Simulation summary

When monoclinic CdHgSTe in Pm is calculated with hybrid DFT (HSE06), the calculated energy band gap is 0.61 eV.
Experiment gives RbYS2 (R-3m) at ambient pressure a volume of 26.95 Å³/atom (302 K, diffraction). We ran PET-OMAD-S (machine-learned potential) on RbYS2 in R-3m (at 0.5 GPa) and found that its V/N is 26.1 A^3/atom.
When Cu2FeI4 in I-42m is calculated with DFT (PBEsol), the V/N is 29.4 A^3/atom.
We ran MACE-MPA-0 (machine-learned potential) on cubic TiMnRhGe in F-43m (remark: without LO-TO splitting) and found that its ω_max(Γ) is 241 cm^-1.
When monoclinic GdTaO4 in P2/c (+2% biaxial strain parallel to (001)) is calculated with r²SCAN0, the largest on-site spin moment is 6.960 μ_B, the total energy per atom referenced to zero strain is 8.390 meV/atom and the mean biaxial stress (tension positive) is 5.149 GPa.
We ran DFT (r2SCAN) on trigonal Ge2Si in P3m1 and found that its V/N is 21.8 A^3/atom.
We ran PET-MAD-S 1.6 (machine-learned potential) on tetragonal CaZnSi2N4 in I-4 and found that its V/N is 11.3 A^3/atom.
We ran DFT (r2SCAN) on Au3AgCu2 in P4/mmm and found that its E_f is -0.06 eV per atom.
When Mg3Zn2Te5 in I-4m2 (+1.5% uniaxial strain along [001]) is calculated with DFT (PBEsol) (remark: without LO-TO splitting), the ω_max(Γ) is 296 cm^-1.
We ran hybrid DFT (HSE06) on Mg3PBr3 in Pm-3m and found that its E_f is -1.25 eV per atom.
We ran DFT (PBEsol) on rhombohedral In2GaAlP4 in R3m and found that its frequency of the lowest Γ-point optical mode (negative values denote imaginary frequencies) is 46.09 cm^-1, its isotropic average of the lattice thermal conductivity tensor at 300 K is 32.11 W/m-K, its κL perpendicular to c at 300 K is 36.21 W/m-K and its average lattice thermal conductivity of the isotopically pure crystal at 300 K is 32.52 W/m-K.
When monoclinic Cd3Sn2ZnO6 in C2 is calculated with DFT (r2SCAN), the V/N is 16.8 A^3/atom.
When cubic Ti2NiAg in Fm-3m (cell parameters taken from Sc2NiAg) is calculated with hybrid DFT (HSE06), the calculated energy band gap is 0.00 eV.
When hexagonal F in P63/m (under an applied pressure of 4 GPa) is calculated with PBEsol+D3(BJ), the V/N is 12.3 A^3/atom.
When hexagonal ScZrN in P-6m2 (-1.5% biaxial strain parallel to (11-20)) is calculated with HSEsol, the density of states within about 0.2 eV of the Fermi energy is 0.214 states/eV per atom, the total energy per atom referenced to zero strain is 6.668 meV/atom and the mean biaxial stress (tension positive) is -4.734 GPa.
When HgZn4Se4Te in Imm2 is calculated with hybrid DFT (HSE06), the V/N is 25.5 A^3/atom.
We ran DFT (PBEsol) on NaCl-type GaSb and found that its V/N is 23.1 A^3/atom.
Measurements on CV2 (Pbcn) find a volume of 10.99 Å³/atom (diffraction). When trigonal CV2 in P-3m1 is calculated with SCAN, the V/N is 10.7 A^3/atom.
When PdAu4Sn in C2/m (+2.25% biaxial strain in the (010) plane) is calculated with DFT (PBEsol) (remark: without LO-TO splitting), the ω_max(Γ) is 143 cm^-1.
We ran hybrid DFT (HSE06) on cubic SrCu4Ag in F-43m (cell parameters taken from SrPd4Ag) and found that its density of states within about 0.2 eV of the Fermi energy is 0.426 states/eV per atom.
When trigonal Ga6PAs2Sb3 in P3m1 is calculated with PET-MAD-S 1.6 (machine-learned potential) (remark: without LO-TO splitting), the ω_max(Γ) is 353 cm^-1.
We ran DFT (PBEsol) on tetragonal Au2Cu2Sn in I4mm and found that its compression modulus is 129 GPa.
When tetragonal MoNiAl2 in P4/mmm is calculated with DFT (r2SCAN), the mass density is 6.413 g/cm^3, the mean NN distance is 2.634 Å, the a is 3.913 Å, the unit cell dimension c is 3.527 Å and the mean distance between the nickel site and the 12 closest atoms is 2.679 Å.
In experiments on Ga0.2In0.8N (alloy, P63mc), the band gap is 0.98 eV (film, 10 K, photoluminescence). When rhombohedral In4GaN5 in R3m is calculated with hybrid DFT (HSE06), the calculated Eg^dir is 0.706 eV and the orientationally averaged effective hole mass (harmonic average) is 0.194 m_0.
We ran HSE12s+SOC on tetragonal SrCu2Te2 in I4/mmm (uniaxial [100] strain of -2.4%) and found that its calculated energy band gap is 1.03 eV.
When rhombohedral ScTlS2 in R-3m is calculated with vdW-DF3-opt1, the orientationally averaged effective hole mass (harmonic average) is 0.305 m_0.
When Ca2AlGaNb2O10 in C2 is calculated with DFT (r2SCAN), the frequency of the lowest Γ-point optical mode (negative values denote imaginary frequencies) is -62.42 cm^-1, the ⟨ε∞⟩ is 4.066 and the zero-frequency electronic refractive index (directional average) is 2.016.
When Ti6Cd2Cu in Fmmm is calculated with MACE-MPA-0 (machine-learned potential) (remark: doubtful: the cell and its end members may not have kept one structure), the energy relative to the composition-weighted average of Ti2Cd and Ti2Cu in their I4/mmm forms is 38.90 meV/atom.
We ran EAM (force field) on trigonal Fe7Al2 in P-3m1 (+1.2% biaxial strain parallel to (0001)) and found that its total energy per atom referenced to zero strain is 3.389 meV/atom and its mean biaxial stress (tension positive) is 3.556 GPa.
We ran vdW-DF3-opt1 on trigonal Ta2V2CN in P-3m1 and found that its density of states within about 0.2 eV of the Fermi energy is 0.479 states/eV per atom.
When tetragonal HfNi2Si2 in I4/mmm (under an applied pressure of 20 GPa) is calculated with DFT (r2SCAN) (remark: without LO-TO splitting), the ω_max(Γ) is 598 cm^-1.
We ran DFT (PBEsol) on monoclinic ScTaO4 in P21/c and found that its orientationally averaged effective hole mass (harmonic average) is 2.697 m_0, its G_VRH is 100.7 GPa, its E_Hill is 260.2 GPa, its Hill-averaged Poisson ratio is 0.291 and its polycrystalline longitudinal sound velocity is 7.107 km s⁻¹.